First-principles data

Compound & Symmetry & Case & Theory & Result & observed \\
\hline
pyrite-type NiP$_2$ & - & - & r2SCAN & mass per unit volume 4.98 g/cm^3; signed distance to the hull of all other phases (positive above) 10 meV/atom; cohesion energy 4.23 eV atom⁻¹; DOS at the Fermi level 0.06 per eV per atom & density 4.86 g/cm³ (pyrite, 298 K) \\
RbTaS2 & P6_3/mmc, #194 & - & r2SCAN+rVV10 & rigidity modulus 52 GPa; tensile modulus 129 GPa & - \\
SbS$_2$ & P2$_1$/c & - & r2SCAN+rVV10 & mass per unit volume 4.35 g/cm^3; signed distance to the hull of all other phases (positive above) 70 meV/atom; cohesion energy 3.18 eV atom⁻¹ & - \\
SnY$_2$S$_5$ & Imm2 & - & r2SCAN & heat of formation -1.65 eV atom⁻¹ & - \\
MgNaPO$_4$ & P6$_3$ & - & PBEsol & atomic volume 13.1 Å^3/atom & MgNaPO4 (P212121): volume 10.93 Å³/atom (diffraction) \\
In$_2$BiTe$_4$ & I4/m & - & r2SCAN+rVV10 & calculated energy gap 0.61 eV & - \\
Te$_7$S & P3$_2$21 & temperature: 600, bands: hse06, carriers: electrons, doping: 19 & phonons at Γ and the response to a field (r2SCAN+rVV10) & AMSET input static dielectric constant ε$_0$ 35.9; effective polar optical phonon energy 12 meV & - \\
PdBaC$_2$ & P4$_1$ & - & r2SCAN+rVV10 & mass per unit volume 6.37 g/cm^3; signed distance to the hull of all other phases (positive above) 154 meV/atom; cohesion energy 5.72 eV atom⁻¹ & - \\